Calculated properties

orthorhombic BeCd<sub>2</sub>Te<sub>3</sub> (#36) was studied in PET-OMat-S+D3(BJ) (machine-learned potential), where its mean lattice thermal conductivity at 300 K equals 3.638 W/(m K) and its mean lattice thermal conductivity at 300 K with a single isotope of each element equals 3.703 W/(m K).
monoclinic GeSi<sub>3</sub> (#8) was studied in PET-MAD-S 1.6 (machine-learned potential) (remark: without LO-TO splitting), where its top optical phonon equals 495 cm-1. In the lab, Si0.75Ge0.25 (diamond-type random alloy, Fd-3m) shows a highest zone-centre phonon of 502 cm⁻¹ (film, 300 K, Raman scattering).